With DFT-LDA, we obtain for Ge₃Ir₂Ni₂Si [Pm] (under biaxial strain of +3% in the (010) plane) a DOS near E_F (about ±0.2 eV) of 0.409 states/eV per atom and a half-trace of the in-plane stress tensor (compression negative) of 4.501 GPa.
Calculations on α-Mg (under biaxial strain of +2% in the (0001) plane) with r²SCAN (remark: doubtful) yield a DOS near E_F (about ±0.2 eV) of 0.354 states/eV per atom.
With GGA-PBEsol, we obtain for Os4Al [I4/m] (remark: doubtful) a DOS near E_F (about ±0.2 eV) of 0.921 states/eV per atom.
Calculations on intermetallic Li₃In [I4/mmm] with HSE12s yield a DOS near E_F (about ±0.2 eV) of 0.362 states/eV per atom, a mean magnitude of the group velocity on the Fermi surface of 9.397 10⁵ m/s, a shear modulus (VRH average) of 14.64 GPa, a polycrystalline Young's modulus (Hill) of 36.72 GPa, a Hill-averaged Poisson ratio of 0.254 and an isotropic aggregate V_P of 3.821 km/s.
With HSE, we obtain for Ni3Si [Pm-3m] (+2.4% shear strain between [110] and [001]) a DOS near E_F (about ±0.2 eV) of 0.330 states/eV per atom, a mean magnitude of the group velocity on the Fermi surface of 1.927 10⁵ m/s, a strain energy of 2.623 meV/atom and a τ of 3.347 GPa.
With rSCAN, we obtain for intermetallic Co₄Fe₃Pd [P-6m2] a DOS near E_F (about ±0.2 eV) of 1.092 states/eV per atom, a DOS spin polarization near E_F of -76.96 % and a maximum atom-resolved spin moment of 2.872 Bohr magnetons.
With r²SCAN, we obtain for hexagonal Si₂V (under biaxial strain of -0.5% in the (11-20) plane) a DOS near E_F (about ±0.2 eV) of 0.537 states/eV per atom, a strain energy of 1.006 meV/atom and a half-trace of the in-plane stress tensor (compression negative) of -2.549 GPa.
With SCAN+rVV10, we obtain for IrPt8 [I4/mmm] a DOS near E_F (about ±0.2 eV) of 1.612 states/eV per atom.
Calculations on TaPtGe (tantalum platinum germanide) [P2₁/m] with r²SCAN yield a DOS near E_F (about ±0.2 eV) of 0.351 states/eV per atom, a shear modulus (VRH average) of 75.39 GPa, a polycrystalline Young's modulus (Hill) of 200.3 GPa, a Hill-averaged Poisson ratio of 0.328, an isotropic aggregate V_P of 4.383 km/s and a polycrystalline shear wave velocity of 2.217 km/s.
Calculations on intermetallic Sc₂MnCo₃ [Cmmm] (keeping the Sc₂MnRh₃ lattice) with optB88-vdW yield a DOS near E_F (about ±0.2 eV) of 0.617 states/eV per atom, a DOS spin polarization near E_F of 30.69 % and a maximum atom-resolved spin moment of 3.054 Bohr magnetons.
Calculations on Mo3RhPt2 [P3m1] with HISS yield a DOS near E_F (about ±0.2 eV) of 0.602 states/eV per atom.
With HSE, we obtain for TiNbN₂ (titanium niobium nitride) [P4/mmm] (under biaxial strain of +0.8% in the (001) plane) a DOS near E_F (about ±0.2 eV) of 0.330 states/eV per atom, a mean magnitude of the group velocity on the Fermi surface of 10.93 10⁵ m/s and a half-trace of the in-plane stress tensor (compression negative) of 6.252 GPa.
Calculations on WIrCoCu [F-43m] with DFT-LDA (remark: doubtful) yield a DOS near E_F (about ±0.2 eV) of 0.781 states/eV per atom and a maximum atom-resolved spin moment of 0.710 Bohr magnetons.
Calculations on TaMoSi2 [R-3m] with GGA-PBEsol yield a DOS near E_F (about ±0.2 eV) of 0.892 states/eV per atom and a mean magnitude of the group velocity on the Fermi surface of 3.768 10⁵ m/s.
Calculations on MnTe [F-43m] (+1.5% biaxial strain in the (111) plane, other dimensions held) with GGA-PBEsol yield a DOS near E_F (about ±0.2 eV) of 0.570 states/eV per atom, a mean magnitude of the group velocity on the Fermi surface of 1.699 10⁵ m/s, a DOS spin polarization near E_F of -64.20 %, a maximum atom-resolved spin moment of 4.300 Bohr magnetons, an E_MAE (easy axis > 0) of -0.023 meV/atom and a magneto-crystalline anisotropy energy (MAE) per volume (positive values favour an easy axis) of -0.119 MJ/m³. Measurements on unstrained MnTe (NiAs type, P63/mmc) find an ordered moment of 5 μB (for Mn).
With OFR2, we obtain for Mn₃Ge (manganese germanide) [Pm-3m] (parallel magnetic moments) a DOS near E_F (about ±0.2 eV) of 1.058 states/eV per atom, a mean magnitude of the group velocity on the Fermi surface of 2.044 10⁵ m/s, a DOS spin polarization near E_F of 40.82 % and a maximum atom-resolved spin moment of 1.863 Bohr magnetons. As measured, Mn3Ge (P63/mmc) has an ordered moment of 2.5 μB (for Mn, roughly, at 100 K, by neutron diffraction, on a powder).
Calculations on Rh3Co4Ru [Cm] with HSE yield a DOS near E_F (about ±0.2 eV) of 0.455 states/eV per atom, a DOS spin polarization near E_F of -37.76 % and a maximum atom-resolved spin moment of 2.290 Bohr magnetons.
With GGA-PBEsol, we obtain for intermetallic MgZrBi [P4/nmm] a DOS near E_F (about ±0.2 eV) of 0.302 states/eV per atom, a shear modulus (VRH average) of 33.94 GPa, a polycrystalline Young's modulus (Hill) of 87.17 GPa, an elastic constant C11 of 104.6 GPa, an elastic constant C12 of 54.75 GPa and an elastic constant C13 of 36.94 GPa.
Calculations on HfAuAg [I4mm] with GGA-PBEsol yield a DOS near E_F (about ±0.2 eV) of 0.509 states/eV per atom and a mean magnitude of the group velocity on the Fermi surface of 2.454 10⁵ m/s.
Calculations on As₂Na₂OSc₂ [I4/mmm] (uniaxial strain ε = +3.6% along [001]) with GGA-PBEsol yield a DOS near E_F (about ±0.2 eV) of 0.096 states/eV per atom, a strain energy of 5.007 meV/atom and a longitudinal stress in uniaxial tension (+) or compression (−) of 2.244 GPa.
With vdW-DF, we obtain for intermetallic FeNi₂Al₄ [I4/mmm] a DOS near E_F (about ±0.2 eV) of 0.469 states/eV per atom, a DOS spin polarization near E_F of 9.90 % and a maximum atom-resolved spin moment of 1.047 Bohr magnetons.
Calculations on HfZrVS6 [R3] with SCAN+rVV10 yield a DOS near E_F (about ±0.2 eV) of 0.498 states/eV per atom, a DOS spin polarization near E_F of 97.25 % and a maximum atom-resolved spin moment of 1.206 Bohr magnetons.
With GGA-PBEsol, we obtain for intermetallic Ir₃Co₂ [Cmmm] a DOS near E_F (about ±0.2 eV) of 1.159 states/eV per atom, a DOS spin polarization near E_F of -2.29 %, a shear modulus (VRH average) of 165.0 GPa, a polycrystalline Young's modulus (Hill) of 420.8 GPa, a maximum atom-resolved spin moment of 1.543 Bohr magnetons and a Hill-averaged Poisson ratio of 0.275.
Calculations on intermetallic InTiPt₆ [P4/mmm] with GGA-PBEsol yield a DOS near E_F (about ±0.2 eV) of 0.535 states/eV per atom.
Calculations on SeSnTe [Immm] (under an applied pressure of 4.5 GPa) with HISS yield a DOS near E_F (about ±0.2 eV) of 0.110 states/eV per atom.
With TPSS, we obtain for intermetallic MnCoPtAl [F-43m] (under biaxial strain of -0.5% in the (110) plane) a DOS near E_F (about ±0.2 eV) of 0.206 states/eV per atom, a mean magnitude of the group velocity on the Fermi surface of 7.762 10⁵ m/s, a DOS spin polarization near E_F of 94.46 % and a maximum atom-resolved spin moment of 3.447 Bohr magnetons.
Calculations on Co2FeAl [Fm-3m] (+1.6% biaxial strain in the (110) plane) with GGA-PBEsol yield a DOS near E_F (about ±0.2 eV) of 0.278 states/eV per atom, a mean magnitude of the group velocity on the Fermi surface of 6.056 10⁵ m/s, a DOS spin polarization near E_F of 54.52 %, a maximum atom-resolved spin moment of 2.711 Bohr magnetons, an E_MAE (easy axis > 0) of -0.012 meV/atom and a magneto-crystalline anisotropy energy (MAE) per volume (positive values favour an easy axis) of -0.173 MJ/m³. Experiment gives CoFe0.5Al0.5 (Pm-3m) an ordered moment of 2.68 μB (film, 10 nm, for Fe, 300 K, XMCD sum rules).
Calculations on SrRuO₃ (strontium ruthenium oxide) [P6₃mc] (under an applied pressure of 15 GPa) with vdW-DF2 yield a DOS near E_F (about ±0.2 eV) of 0.737 states/eV per atom.
Calculations on L12 PdCu3 [Pm-3m] (+2% uniaxial strain along [001]) with LDA (VWN) yield a DOS near E_F (about ±0.2 eV) of 0.389 states/eV per atom and a mean magnitude of the group velocity on the Fermi surface of 6.775 10⁵ m/s.
Calculations on intermetallic RhPd₃ [Pmmn] (keeping the RhNi₃ lattice) with PBEsol+SOC yield a DOS near E_F (about ±0.2 eV) of 1.670 states/eV per atom.
With DFT-LDA, we obtain for HfZr [P-6m2] a DOS near E_F (about ±0.2 eV) of 0.999 states/eV per atom and a mean magnitude of the group velocity on the Fermi surface of 2.929 10⁵ m/s.
Calculations on Ti3NbMn4 [Pmmm] with revTPSS yield a DOS near E_F (about ±0.2 eV) of 0.967 states/eV per atom.